## YInSc₂N₄ (Cmmm, No. 65)
AM05 results
calculated band gap: 0.69 eV

## zinc-blende ZnSe (F-43m)
DFT-PBE results
calculated band gap: 1.15 eV
measured: band gap 2.71 eV (298 K)

## D022 vanadium trialuminide
DFT (LDA) results
calculated band gap: 0.00 eV

## B1 lead telluride, biaxial ε∥ = +1.5%, (001) plane
DFT-PBEsol results
calculated band gap: 0.70 eV
measured: unstrained PbTe (Fm-3m): band gap 0.32 eV (direct)

## Al₃Pt₂ (P3̄m1, No. 164), biaxial ε∥ = +3%, (0001) plane
DFT-PBE results
calculated band gap: 0.00 eV

## AlInN₂ (R3m, No. 160)
WC results
calculated band gap: 0.82 eV
measured: Al0.5In0.5N (alloy, wurtzite, P63mc): optical gap 2.56 eV (film, sputtered on sapphire, degenerate n-type 10^20-10^21 cm-3, Burstein-Moss shifted)

## AlGa₂P₂Sb (Cm, No. 8), using the Ga₂AlP₂As cell parameters
HSE06@PBE results
calculated band gap: 1.26 eV

## lanthanum oxychloride (P4/nmm, No. 129), P = 4.5 GPa
r²SCAN+D4 results
calculated band gap: 4.41 eV

## ZnMgO₂ (R3̄m, No. 166), biaxial ε∥ = +1.5%, (112̄0) plane
PBE0@PBE results
calculated band gap: 4.93 eV
measured: Mg0.5Zn0.5O (alloy): band gap 4.5 eV (film)

## gallium antimonide, +1% uniaxial strain parallel to [001]
PW91 results
calculated band gap: 0.00 eV
measured: unstrained GaSb (zinc blende, F-43m): band gap 0.73 eV (300 K, direct)

## C (Fd-3m), +0.8% uniaxial strain along [001]
PBE0@PBE results
calculated band gap: 5.78 eV
measured: unstrained C (diamond, Fd-3m): band gap 5.4 eV (0 K)

## mercury telluride (F4̄3m, No. 216), P = 2 GPa
DFT-PBEsol results
calculated band gap: 0.00 eV
measured: HgTe (F-43m) at ambient pressure: band gap 0 eV (a semimetal, at an unstated temperature)

## Al₂GaPSb₂ (P3m1, No. 156)
HSE06@PBE results
calculated band gap: 0.72 eV

## SrSnGe (P-6m2), on the lattice of SrAlGe
DFT-PBEsol results
calculated band gap: 0.00 eV

## Al₂IrTi (I4̄m2, No. 119)
DFT-r2SCAN results
calculated band gap: 0.00 eV

## BiLi₂Na (Fm3̄m, No. 225)
HSE06@PBE results
calculated band gap: 0.85 eV